{"formula": "Ba2FeVO6", "sg": "Pmm2", "case": "-4.5% biaxial strain in the (100) plane", "xc": "PBEsol", "volume per atom [A^3/atom]": 11.5}
{"formula": "AgIn", "sg": "P4/mmm, #123", "case": "started as P4/mmm", "xc": "PBEsol", "volume per atom [A^3/atom]": 19.6}
{"formula": "RuB2", "sg": "Fddd, #70", "xc": "PET-OMat-S (machine-learned potential)", "volume per atom [A^3/atom]": 9.0, "experiment": "RuB2 (Pmmn): volume = 8.97 Å³/atom (diffraction)"}
{"formula": "fcc CoH", "xc": "PBEsol", "volume per atom [A^3/atom]": 6.1}